## CrCs2I6Na (P-3m1)
r2SCAN meta-GGA results
net magnetic moment μ: 0.00 μ_B/atom

## K2Mg(CO3)2 (R-3m)
r2SCAN+rVV10 results
ρ: 2.86 g cm⁻³
energy above the lowest-energy combination of other phases: -16 meV atom⁻¹
cohesive energy of the solid: 5.40 eV/atom
experimental value: density = 2.671 g/cm³ (single crystal)

## cubic perovskite strontium zirconate
r2SCAN meta-GGA results
ρ: 5.29 g cm⁻³
energy above the lowest-energy combination of other phases: 40 meV atom⁻¹
experimental value: density = 5.48 g/cm³ (cubic, theoretical (X-ray) density)

## NO2Si (I4_1/amd)
r2SCAN meta-GGA results
E_f: -2.26 eV/atom

## AuHg (P-3m1)
r2SCAN meta-GGA results
cell volume per atom: 20.7 A^3/atom

## rock-salt KCl (Fm-3m)
HSE06 hybrid DFT results
calculated minimum vertical gap between the valence and conduction bands: 6.60 eV
experimental value: band gap = 8.5 eV (rock-salt, approximate)

## Sc4B5C3 (Pmm2)
DFT (PBE) results
cell volume per atom: 9.2 A^3/atom

## GdBO3 (gadolinium borate) (Pnma)
r2SCAN meta-GGA results
ρ: 4.33 g cm⁻³
energy above the lowest-energy combination of other phases: 467 meV atom⁻¹
cohesive energy of the solid: 6.59 eV/atom

## CaSiN2 (calcium silicon nitride) (Pna2_1)
r2SCAN meta-GGA results
net magnetic moment μ: 0.00 μ_B/atom

## Al2F9FeRb (Cmmm), element: Fe
PBEsol+U+V (U and V by linear response) results
DFT+U+V bandgap E_g (PBEsol functional): 5.36 eV

## Cl6NbW (C2)
r2SCAN+U+rVV10 results
E_f: -1.26 eV/atom

## SbSeI (antimony selenoiodide) (Pnma)
r2SCAN meta-GGA results
high-frequency dielectric constant ε_∞ (r2SCAN): 9.79

## F11Ho3Na2 (P1)
HSE06 hybrid DFT results
remark: 4f levels left out
calculated bandgap: 9.15 eV

## AuTe4Tl (P2/c)
r2SCAN+rVV10 results
ρ: 7.42 g cm⁻³
energy above the lowest-energy combination of other phases: 64 meV atom⁻¹
cohesive energy of the solid: 2.76 eV/atom
D(E_F): 0.04 per eV per atom

## MoRbS2 (P-1)
r2SCAN+rVV10 results
net magnetic moment μ: 0.00 μ_B/atom

## CsSnI3 (cesium tin iodide) (P6_3/mmc)
r2SCAN+rVV10 results
E_f: -1.04 eV/atom

## GaHgInSe4 (I-4)
HSE06+D3 results
calculated bandgap: 1.71 eV

## KN2Ta (I-42d)
r2SCANh results
cell volume per atom: 18.3 A^3/atom

## GaPd2 (I4/mmm)
r2SCAN meta-GGA results
E_f: -0.57 eV/atom
experimental value: GaPd2 (Pnma): formation enthalpy = -193 kJ/mol (give or take 0.021, by high-temperature direct synthesis calorimetry)

## AlLi2MgNaS4 (P2_1)
r2SCANh results
calculated bandgap: 4.98 eV

## cryolite-type Cl6DyNa3 (P2_1/c)
DFT (PBE) results
remark: 4f levels left out
calculated minimum vertical gap between the valence and conduction bands: 5.22 eV

## AlCu3ScTi (R3m), without spin polarization
r2SCAN meta-GGA results
cell volume per atom: 14.6 A^3/atom

## MnO (P63/mmc)
r2SCAN+U results
calculated minimum vertical gap between the valence and conduction bands: 2.13 eV

## Ca2IrH5 (I4mm)
r2SCAN meta-GGA results
ρ: 4.90 g cm⁻³
energy above the lowest-energy combination of other phases: -69 meV atom⁻¹
cohesive energy of the solid: 3.59 eV/atom
experimental value: Ca2IrH5 (fluorite-type metal lattice, Fm-3m): density = 4.8 g/cm³

## MnO4Rb3 (P2_1/m)
r2SCAN+U results
ρ: 3.79 g cm⁻³

## Ca2FeAlO5 (P1)
r2SCAN meta-GGA results
net magnetic moment μ: 0.00 μ_B/atom

## Cl6CuHgRb2 (C2/c)
r2SCAN+rVV10 results
max. atomic moment: 0.58 μB
spontaneous magnetization: 0.00 T
magnetic energy difference ΔE = E_other − E_FM (lowest-energy other order): -2 meV per magnetic atom

## C4Gd (P2_1/c)
r2SCAN meta-GGA results
magnetic energy difference ΔE = E_other − E_FM (lowest-energy other order): -23 meV per magnetic atom

## Mg(ClO4)2·2H2O (C2/m)
DD-r2SCANH results
lowest direct band-to-band transition energy minus band gap in DD-r2SCANH: 0.02 eV

## B3HfRe6 (P6_3mc)
r2SCAN meta-GGA results
net magnetic moment μ: 0.00 μ_B/atom

## CeNb2O6 (Pnma)
r2SCAN+U results
cell volume per atom: 13.0 A^3/atom

## NaPrFe2O5 (P212121)
r2SCAN meta-GGA results
remark: 4f moments left out
max. atomic moment: 3.74 μB
spontaneous magnetization: 0.00 T
magnetic energy difference ΔE = E_other − E_FM (lowest-energy other order): -313 meV per magnetic atom